First-principles data

Calculations on AuTa in P4/nmm (-2.4% uniaxial strain along [100]) with r²SCAN yield a density of states within about 0.2 eV of the Fermi energy of 0.743 states/eV per atom, a mean Fermi speed of 5.205 10⁵ m/s and a longitudinal stress in uniaxial tension (+) or compression (−) of -5.204 GPa.

With HSEsol, we obtain for TaIrRhNi in Pmmm a density of states within about 0.2 eV of the Fermi energy of 0.561 states/eV per atom and a mean Fermi speed of 3.795 10⁵ m/s.

Calculations on Bi2Sb2SSeTe4 in Cm (+1% uniaxial strain along [001]) with optPBE-vdW yield a theoretical lowest direct bandgap of 0.429 eV.

With TASK, we obtain for GaYF6 in Fm-3m a theoretical band gap Eg of 10.1 eV.

With r²SCAN, we obtain for ZrSi2-type HfGe2 (-4.5% biaxial strain in the (010) plane) a lowest optical phonon frequency at Γ (imaginary shown as negative) of 80.42 1/cm.

Calculations on Zn3Be3SeTe5 in P3m1 with GGA-PBEsol (remark: without LO-TO splitting) yield a highest optical phonon frequency at Γ of 511 1/cm.

Calculations on rock-salt BaO in Fm-3m (+2.4% uniaxial strain along [001]) with r²SCAN yield a volume of 22 Å³ per atom.

Calculations on ZnAg2GeTe4 in I-42m with PET-MAD-S 1.6 (machine-learned potential) yield a Voigt–Reuss–Hill shear modulus of 16.51 GPa, an aggregate Young's modulus Y (VRH) of 44.11 GPa, an elastic constant C11 of 55.79 GPa, an elastic constant C12 of 37.52 GPa, an elastic constant C13 of 38.32 GPa and an elastic constant C33 of 65.94 GPa.

Calculations on SnCu2 in P4/nmm with PET-OMat-S (machine-learned potential) yield a volume of 16 Å³ per atom.

With SCAN, we obtain for Ru2B3 in P63/mmc a volume of 9 Å³ per atom. Experimentally, Ru2B3 (P63/mmc) has a volume of 9.36 Å³/atom (diffraction).

With PET-MAD-S 1.6 (machine-learned potential), we obtain for Al3PAsSb in P3m1 a bulk elastic modulus of 64 GPa.

With r2SCAN+SOC, we obtain for Pb3SnSe3Te in R3m an electron band mass of 0.57 m_0.

With LDA, we obtain for Hf2ZrS2Se4 in C2 (remark: doubtful) an electron band mass of 0.50 m_0.

Calculations on MgZn4O5 in I-4m2 with GGA-PBEsol yield a ΘD (elastic) of 415.1 K.

With HSE06, we obtain for FeAlSr6O2 in Fm-3m (-0.5% uniaxial strain along [111]) a highest spin magnetic moment among all atomic sites of 2.965 μ_B.

With GGA-PBEsol, we obtain for CsNaZn2P2 in P4mm a volume of 24 Å³ per atom.

With HSE06, we obtain for ZnNb2 in P4/nmm a volume of 17 Å³ per atom.

Calculations on MgCa2Se3 in Cc with LDA (remark: doubtful: it includes the strain energy of another functional's geometry) yield a formation energy per atom of -1.6 eV atom⁻¹.

Calculations on HfRb2Cl2I4 in C2/m with B3LYP yield a theoretical band gap Eg of 3.5 eV.

With vdW-DF, we obtain for SrLaIr in Cmcm a formation energy per atom of -0.5 eV atom⁻¹.

With MGGAC, we obtain for HgMgGe2As3P in P1 an electron band mass of 0.11 m_0.

Calculations on In7SnPb in P312 with r²SCAN yield a volume of 27 Å³ per atom.

Calculations on Ti3N in P6322 with r2SCAN+SOC yield a volume of 14 Å³ per atom.

With HSE06+BSE, we obtain for Na2Hf2O5 in C2/m (+0.75% uniaxial strain along [100]) an Eb^exc of the direct-exciton ground state of 0.708 eV, an energy of the lowest optically active exciton of 4.343 eV and a refractive index at 589 nm including excitonic effects of 1.829.

With HSE06, we obtain for NbHf3CN3 in P3m1 a density of states within about 0.2 eV of the Fermi energy of 0.190 states/eV per atom.

With BEEF-vdW, we obtain for TlY2RbS4 in P-6m2 a volume of 27 Å³ per atom.

With GGA-PBEsol, we obtain for VTaN2 in Pmma a bulk elastic modulus of 340 GPa.

With GGA-PBEsol, we obtain for YLi3As2 in P-3m1 a formation energy per atom of -1.0 eV atom⁻¹.

Calculations on InSbS3 in Cmc21 (-1.2% uniaxial strain along [010]) with HSE06+D3(BJ) yield a volume of 22 Å³ per atom.

Calculations on GaB3N4 in Cm with GGA-PBEsol yield a volume of 7 Å³ per atom.

With GGA-PBEsol, we obtain for Mo4ZnSiC2 in P-6m2 (on the lattice of Mo4ZnGaC2) a basal-plane ρe-ph at 300 K of 26.33 μΩ-cm, a phonon resistivity ρph parallel to c at T = 300 K of 172.2 μΩ-cm, a total EPC strength λ of 0.763 and an average distance an electron travels between collisions at 300 K of 3.425 nm.

Calculations on YMg2 in Fd-3m with MS2 yield a formation energy per atom of -0.1 eV atom⁻¹. As measured, YMg2 (P63/mmc) has a formation enthalpy of -0.1244 eV/atom (calorimetry).